Fe2P2Sc (P4/nmm) by DFT-PBE → largest on-site spin moment 0.000 Bohr magnetons
MoMn2Al8 (C2/m) by DFT-PBE → largest on-site spin moment 1.540 Bohr magnetons
Cs2RbMn2F9 (P63/mmc) by PBE+U → largest on-site spin moment 3.960 Bohr magnetons
Ba5Mn6O18Sr (P-6m2) by DFT-r2SCAN → largest on-site spin moment 2.780 Bohr magnetons
AgCrSSe (R3m), uniaxially strained by +1.5% along [0001] by DFT-PBEsol → largest on-site spin moment 2.706 Bohr magnetons, strain energy 1.267 meV/atom, stress along the uniaxial loading direction (positive for tension) 1.477 GPa
Co9Ge2Lu (I41/amd) by DFT-PBE → largest on-site spin moment 1.210 Bohr magnetons
γ-FeNaO2, initial structure: P212121 by DFT-HSE06 (remark: not the ground state) → largest on-site spin moment 4.170 Bohr magnetons; vs expt.: FeNaO2 (β, Pna21): ordered moment 4.2 μB (for Fe, 290 K)
CrO4RhZn (P4322) by PBE+U → largest on-site spin moment 2.940 Bohr magnetons
Ce3Cl3O6Ta (P63/m), (0001) in-plane biaxial strain of +2.4% by DFT-PBEsol → largest on-site spin moment 0.663 Bohr magnetons, strain energy 10.06 meV/atom, mean in-plane stress σ∥ (positive = tensile) 4.544 GPa
AlGdO3 (R-3c), uniaxially strained by +2% along [1-100] by DFT-PBE → largest on-site spin moment 6.780 Bohr magnetons; vs expt.: unstrained AlGdO3 (Pnma): ordered moment 6.1 μB (for Gd, below 0.83 of the Néel temperature, neutron diffraction)
MgMn3O7 (R-3) by PBE+U → largest on-site spin moment 3.160 Bohr magnetons
FeIn2MnO6 (P21/c) by DFT-r2SCAN → largest on-site spin moment 4.110 Bohr magnetons
CrVO4-type O4PV (Cmcm), uniaxially strained by -3.6% along [100] by PW91 (remark: not the ground state) → largest on-site spin moment 1.908 Bohr magnetons; vs expt.: O4PV (Cmcm): ordered moment 0.8 μB (for V, at 2 K, by neutron diffraction, on a powder)
Ba2CrO6S (I4/mmm) by DFT-r2SCAN → largest on-site spin moment 3.670 Bohr magnetons
Mn2P4Sr (Fddd) by DFT-PBE → largest on-site spin moment 0.190 Bohr magnetons
Ge2CrWTe6, sheet by DFT-r2SCAN → largest on-site spin moment 3.026 Bohr magnetons